Computed values

According to r²SCAN, Rh substituting for Ni in NiSi2 (Fm-3m) (1 in 8) has an a-axis length of 5.416 Å, an average bond length at the dopant site (8 nearest neighbors) of 2.394 Å and a volumetric strain based on volume per atom of 1.492 %.
At the r²SCAN level, Ca replacing vanadium (Ca(V)) in B2 VRu (Pm-3m) (6.25% Ca substitution) shows an a-axis length of 3.008 Å, an average bond length at the dopant site (8 nearest neighbors) of 2.738 Å and a volumetric strain based on volume per atom of 2.204 %.
According to GGA-PBEsol, the Ag-Al compound Ag7Al3 (P-1) has an a-axis length of 4.083 Å, a b-axis lattice constant of 5.639 Å, a lattice parameter c of 7.502 Å, a volumetric mass density of 8.599 g/cc, a nearest-neighbor distance averaged over all atoms of 2.764 Å and a shortest interatomic distance of 2.737 Å.
At the r²SCAN level, Y2Sc2BBr5 (C2/m) shows an a-axis length of 17.33 Å, a b-axis lattice constant of 3.810 Å and a lattice parameter c of 8.123 Å.
According to r2SCAN+D3(BJ), Hf5S4Se6 (P-1) has an a-axis length of 3.698 Å, a b-axis lattice constant of 7.143 Å and a lattice parameter c of 14.12 Å.
According to r2SCAN+rVV10, the calcium manganese chloride CaMnCl6 (C2) has an a-axis length of 6.464 Å, a b-axis lattice constant of 11.24 Å and a lattice parameter c of 6.066 Å.
According to HSE, the yttrium zirconium oxide Y2ZrO5 (C2/c) has an a-axis length of 11.72 Å, a b-axis lattice constant of 5.506 Å and a lattice parameter c of 7.654 Å.
According to r2SCAN+D3(BJ), Cl replacing S (Cl(S)) (site 1 of 3) in HfSnS3Te (P3m1) (sublattice concentration 1/12) has an a-axis length of 3.736 Å, a lattice parameter c of 12.47 Å, an average bond length at the dopant site (3 nearest neighbors) of 2.706 Å and a volumetric strain based on volume per atom of 0.333 %.
At the r²SCAN level, In substituting for Hg in Cu2HgI4 (P-42m) (1 in 4) shows an a-axis length of 6.108 Å, a lattice parameter c of 6.414 Å, an average bond length at the dopant site (4 nearest neighbors) of 2.973 Å and a volumetric strain based on volume per atom of 1.700 %.
At the r²SCAN level, ordered Sr0.5Ca0.5AuGa (P-3m1) shows an a-axis length of 4.574 Å, a lattice parameter c of 7.670 Å, a volumetric mass density of 7.900 g/cc, a nearest-neighbor distance averaged over all atoms of 2.850 Å and a shortest interatomic distance of 2.641 Å.
Experiment gives LiSrBO3 (P21/c) a = 6.476, b = 6.684 Å (diffraction, on the paper's own axes). At the r²SCAN level, LiSrBO3 (P21/c) shows an a-axis length of 6.476 Å, a b-axis lattice constant of 6.701 Å, a lattice parameter c of 7.679 Å and a lattice angle β of the conventional cell of 122.6 degrees.
At the r²SCAN level, vanadium replacing Cr (site 2 of 2) in titanium chromium nitride TiCrN2 (P-3m1) (sublattice concentration 1/12) (remark: not the ground state; doubtful) shows an a-axis length of 2.980 Å, a lattice parameter c of 14.44 Å, an average bond length at the dopant site (6 nearest neighbors) of 2.143 Å and a volumetric strain based on volume per atom of -0.157 %.
At the r²SCAN level, Cd replacing In (Cd(In)) (next to 6 Pd) in Y-Pt-Pd-In compound Y2PtPd3In2 (P3m1) (sublattice concentration 1/8) shows an a-axis length of 4.570 Å, a lattice parameter c of 8.951 Å, an average bond length at the dopant site (6 nearest neighbors) of 2.765 Å and a volumetric strain based on volume per atom of -0.070 %.
According to r²SCAN, WPt6Ni (P4/mmm) has an a-axis length of 3.922 Å and a lattice parameter c of 7.701 Å.
At the GGA-PBEsol level, Cd replacing Tl (Cd(Tl)) in TlGeVCl6 (P312) (25% Cd substitution) shows an a-axis length of 6.558 Å, a lattice parameter c of 6.442 Å and a volumetric strain based on volume per atom of -3.882 %.
At the r²SCAN level, S replacing Te (S(Te)) in magnesium silver aluminum telluride Mg2AgAlTe4 (I-42m) (sublattice concentration 1/20) shows an a-axis length of 6.396 Å, a lattice parameter c of 12.38 Å, an average bond length at the dopant site (4 nearest neighbors) of 2.490 Å and a volumetric strain based on volume per atom of -1.908 %.
At the r²SCAN level, Re replacing Si (Re(Si)) in nickel silicide Ni3Si (Pm-3m) (12.5% Re substitution) shows an a-axis length of 3.481 Å, an average bond length at the dopant site (12 nearest neighbors) of 2.473 Å and a volumetric strain based on volume per atom of 1.434 %.
At the HSE06+D3 level, ordered Sn0.5Ge0.5SSe (C2/m) shows an a-axis length of 13.83 Å, a b-axis lattice constant of 3.610 Å, a lattice parameter c of 6.256 Å, a volumetric mass density of 4.832 g/cc, a nearest-neighbor distance averaged over all atoms of 2.498 Å and an avg. distance from Ge to its 6 NNs of 2.485 Å.
At the r²SCAN level, Y4ZnC2Bi (P-6m2) shows an a-axis length of 3.676 Å, a lattice parameter c of 14.98 Å, a volumetric mass density of 6.193 g/cc, a nearest-neighbor distance averaged over all atoms of 2.675 Å and a shortest interatomic distance of 2.473 Å.
At the r²SCAN level, the Ni-Ag-Cu-Al compound Ni2AgCuAl6 (P3m1) shows an a-axis length of 4.124 Å, a lattice parameter c of 10.00 Å, a volumetric mass density of 5.082 g/cc, a nearest-neighbor distance averaged over all atoms of 2.413 Å and a shortest interatomic distance of 2.348 Å.
According to r²SCAN, Sr3MgAl8 (R3m) has an a-axis length of 5.740 Å and a lattice parameter c of 28.15 Å.
At the r²SCAN level, B replacing C (B(C)) (next to 6 Ti) in titanium tantalum aluminum carbide Ti3TaAl2C2 (P3m1) (25% B substitution) shows an a-axis length of 3.074 Å, a lattice parameter c of 13.86 Å, an average bond length at the dopant site (6 nearest neighbors) of 2.162 Å and a volumetric strain based on volume per atom of 1.819 %.
At the r²SCAN level, Ru4RhNi3 (Imm2) shows an a-axis length of 2.663 Å, a b-axis lattice constant of 16.50 Å, a lattice parameter c of 4.570 Å, a volumetric mass density of 11.30 g/cc, a nearest-neighbor distance averaged over all atoms of 2.550 Å and an avg. distance from Rh to its 12 NNs of 2.629 Å.
According to r²SCAN, ordered In0.75Al0.25As0.5Sb0.5 (Amm2) has an a-axis length of 4.393 Å, a b-axis lattice constant of 8.831 Å and a lattice parameter c of 12.46 Å.